We ran r²SCAN on Rb2TeCl6 (space group Fm-3m) (on the lattice of Rb2TeBr6) and found that its mean distance to the closest neighbouring atom is 2.847 Å and its mean radius of the first coordination shell around the chlorine site is 2.562 Å.
When Nb5Au3 (space group #123) is calculated with r²SCAN, the heat of formation is -0.14 eV/atom.
We ran HSE06+D3 on C3I3As3 (space group #167) (pressurized to 3 GPa) and found that its calculated minimum vertical band gap is 1.624 eV and its directionally averaged hole effective mass (harmonic mean) is 1.045 m₀.
We ran HSE06 on Fe4GaAl5 (space group P4/mmm) (spins alternating (110) planes) and found that its magnetic moment per atom is 0.00 Bohr magnetons per atom.
When a sheet of Mo2S2SeTe is calculated with TASK, the calculated band gap is 1.51 eV.
We ran r²SCAN+D3(BJ) on ZnS2C2Se6F6 (space group #148) (remark: doubtful: the gap is so narrow that the bands may be crossed or inverted) and found that its calculated band gap is 0.12 eV.
We ran r²SCAN+D3(BJ) on CS14 (space group R-3m) (-1.5% biaxial strain in the (0001) plane) and found that its atomic volume is 25.1 Å3/atom. When unstrained CS14 (R-3m) is measured, the volume is 25.30 Å³/atom (diffraction).
We ran PET-MAD-S 1.6+D3(BJ) (machine-learned potential) on CH3N3O2S (space group #2) (pressurized to 1.5 GPa) and found that its lowest optical phonon frequency at Γ (imaginary shown as negative) is 61.65 cm^-1.
We ran r²SCAN on Mg3WAu12 (space group #123) (constrained to the Mg3WPt12 lattice) and found that its electronic density of states near the Fermi level (within about 0.4 eV) is 0.541 states/eV per atom.
When Ru2NiCu5 (space group #12) is calculated with PBEsol, the atomic volume is 12.0 Å3/atom.
When TiCo (space group #221) (+2% (110) biaxial strain, out-of-plane dimension fixed) is calculated with LDA (VWN), the magnetic moment per atom is 0.12 Bohr magnetons per atom.
We ran r²SCAN on Sc6AlSn (space group #123) (shear strain of +1.5% between the [001] and [100] directions) and found that its electronic density of states near the Fermi level (within about 0.2 eV) is 1.698 states/eV per atom, its strain energy is 0.842 meV atom⁻¹ and its shearing stress (τ) is 0.777 GPa.